Computed values

Formula	Space group	Case	Method	Remark	Result	experimental value
CuP2	P21/c	-	BEEF-vdW	-	unit-cell parameter a 5.832 Å; b lattice parameter 4.866 Å; lattice constant c 7.597 Å; unit-cell angle β 112.42 °	a = 5.8, b = 4.806, c = 7.526 Å (X-ray diffraction, on the paper's own axes)
orthorhombic Eu$_3$Sb$_4$S$_9$	Pnma	-	RPBE	it relaxed far from the starting structure	spin magnetic moment of Eu 6.77 μB	-
γ-CuI	F-43m	-	PBEsol	-	isotropic shear modulus 16.7 GPa; isotropic Young's modulus 45.1 GPa; Poisson's ratio (polycrystalline average) 0.348; single-crystal elastic constant C11 62.3 GPa; single-crystal elastic constant C12 42.8 GPa; single-crystal elastic constant C13 42.8 GPa	C11 45.1 GPa (sphalerite), C12 30.7 GPa (sphalerite)
Ru3Sn7	Im-3m	-	PBEsol	-	unit-cell parameter a 9.341 Å	a = 9.351 Å (Ir3Sn7 type (D8f))
chalcopyrite CuInTe$_2$	-	-	PBE0	-	single-crystal elastic constant C33 65.7 GPa; single-crystal elastic constant C44 29.7 GPa; single-crystal elastic constant C66 29.8 GPa	-
triclinic AgPd(IO$_3$)$_3$	P-1	-	PBE0	-	theoretical E$_g$ 4.27 eV	-
orthorhombic Cs$_2$MgSn$_3$Se$_8$	P2$_1$2$_1$2$_1$	using the r2SCAN-rVV10 relaxed structure	LAK	-	theoretical smallest direct gap 1.96 eV	band gap 1.92 eV (orthorhombic)
β-NiAl	-	-	B3LYP	-	B$_0$ 158 GPa	bulk modulus 166 GPa